| Formula | Space group | System | Method | Remark | Result | measured |
|---|---|---|---|---|---|---|
| Cl6GeK2 | I4/m | - | r2SCANh | doubtful | theoretical largest Eg near the Fermi energy 3.194 eV | - |
| orthorhombic lanthanum tantalate | - | gold on the tantalum site, 1 in 4 | HSE06 | - | cell parameter a 3.907 Å; b 14.66 Å; lattice constant c 5.612 Å; doped-site bond distance d_avg, averaged over the 6 nearest neighbours 1.986 Å; change in cell volume per atom -2.244 % | - |
| sodium tetrafluoroaluminate (NaAlF4) | P2_1/m | - | SCAN0 | - | theoretical largest Eg near the Fermi energy 10.21 eV; theoretical highest occupied to lowest unoccupied eigenvalue gap 10.21 eV | - |
| Nb3Rh | Fm-3m | neutral niobium-on-rhodium antisite defect, 32-atom cell, Nb-rich | HSE06 | doubtful: it includes the strain energy of another functional's geometry | E_form -0.61 eV | - |
| ordered ScSBr0.5I0.5 | - | neutral iodine vacancy in a sheet, 36-atom cell, from the pure elements | LDA | doubtful: it includes the strain energy of another functional's geometry | E_form 2.82 eV | - |
| AgPd2Sn | Fm-3m | (110) facet, 4.5 Å film | LDA | - | electronic DOS in a window of about ±0.2 eV centered on the Fermi energy 0.451 states/eV per atom | - |
| Fe4Pt | I4/m | gallium on the platinum site, 1 in 5 | r²SCAN | - | electronic DOS in a window of about ±0.4 eV centered on the Fermi energy 0.522 states/eV per atom; spin polarization ratio near the Fermi energy -44.32 %; net spin magnetization integrated over the cell 58.1 μB; maximum site-projected spin moment 2.976 μB | - |
| CaPd2Sn | Pmmn | (010) facet, 10.2 Å film | HSE06 | - | electronic DOS in a window of about ±0.2 eV centered on the Fermi energy 0.363 states/eV per atom | - |
| Zr2SbP | P63/mmc | (11-20) surface, 5.7 Å film | BEEF-vdW | doubtful | electronic DOS in a window of about ±0.2 eV centered on the Fermi energy 0.271 states/eV per atom | - |
| β-sodium azide | - | (10-10) facet, 5.3 Å film | LAK | doubtful: it includes the strain energy of another functional's geometry | surface energy 0.51 J/m^2 | - |
| BaMo3Se3 | P6_3/m | (10-10) facet, 7.7 Å film | r²SCAN | - | electronic DOS in a window of about ±0.2 eV centered on the Fermi energy 0.309 states/eV per atom | - |
| InSbSSe2 | - | sheet | r²SCAN | - | theoretical largest Eg near the Fermi energy 1.076 eV; theoretical highest occupied to lowest unoccupied eigenvalue gap 1.076 eV | - |
| CuO7Si2Sr2 | P-42_1m | - | r²SCAN | - | bulk modulus B0 97 GPa | - |
| bismuth tantalate (BiTaO4) | P-1 | - | N12-SX | - | theoretical largest Eg near the Fermi energy 4.454 eV; theoretical highest occupied to lowest unoccupied eigenvalue gap 4.454 eV | band gap = 2.77 eV (powder, UV-visible diffuse reflectance) |
| PtS6Sn2 | C2/m | - | rev-vdW-DF2 | - | volume 21.5 A^3/atom | - |
| Pd5Se | C2/m | (010) facet, 8.7 Å film | vdW-DF2 | doubtful: it includes the strain energy of another functional's geometry | surface energy 0.62 J/m^2 | - |
| Al15Fe16Pt | Fm-3m | - | PBEsol+DMFT | - | highest long-lived on-site d-electron moment in the paramagnetic (PM) phase 0.651 μB; instantaneous d-shell moment (maximum over sites) 1.759 μB | - |
| GaAl3P2As2 | Cmm2 | neutral P-on-As antisite, 32-atom cell, from the pure elements | HSE06 | doubtful: it includes the strain energy of another functional's geometry | E_form -0.20 eV | - |
| In3Sb2Sc3Te4 | P-1 | - | PBEsol | - | electronic DOS in a window of about ±0.4 eV centered on the Fermi energy 0.350 states/eV per atom | - |
| Si2V2W | - | (100) slab, about 10 Å thick (on the ordered crystal's own axes), with Mo for the outermost V | rev-vdW-DF2 | - | theoretical band-gap energy 0.00 eV | - |
| ordered SrBa0.5Ca1.5NSb | Fmmm | - | LDA | - | volume 24.7 A^3/atom | - |
| PtSc6Te2 | P31m | neutral scandium self-interstitial, 27-atom cell, from the pure elements | optB88-vdW | doubtful: it includes the strain energy of another functional's geometry | E_form 3.17 eV | - |
| Ni2ScYZn | Imm2 | (100) facet, 10.3 Å film | HSE06 | - | theoretical band-gap energy 0.00 eV | - |
| CaPPt | P6_3/mmc | (11-20) facet, 6.0 Å film | rev-vdW-DF2 | - | electronic DOS in a window of about ±0.2 eV centered on the Fermi energy 1.035 states/eV per atom | - |
| In2LaNi9 | P4/mbm | (100) facet, 4.1 Å film | PBEsol+SOC | - | theoretical band-gap energy 0.00 eV | - |
| Ca2Ir2LaYZn2 | C2 | - | SevenNet-l3i5 (machine-learned potential) | - | transverse sound velocity vt of the polycrystalline aggregate 1.697 km/s; ΘD (elastic) 196.4 K | - |
| BaScSn | P4/nmm | - | PBEsol | - | volume 32.7 A^3/atom | - |
| Al3In4N7 | I-4m2 | carbon on the nitrogen site (site 3 of 4), 14.3% C | HSE06 | - | theoretical highest occupied to lowest unoccupied eigenvalue gap 0.000 eV | - |
| CsHS2O7 | P-1 | - | r²SCAN | - | enthalpy of formation -1.53 eV/atom | - |
| IrMn5 | P-62m | (10-10) facet, 15.1 Å film | LDA | - | work function φ 4.24 eV | - |
| Ba2In2O5 | Pmm2 | neutral O vacancy (site 2 of 4), 36-atom cell | DD-RSH-CAM | - | theoretical highest occupied to lowest unoccupied eigenvalue gap 1.378 eV | - |
| LaRuZn | - | (10-10) slab, about 12 Å thick (on the ordered crystal's own axes), with Pr for the outermost La | PBEsol | - | spin polarization ratio near the Fermi energy 53.51 % | - |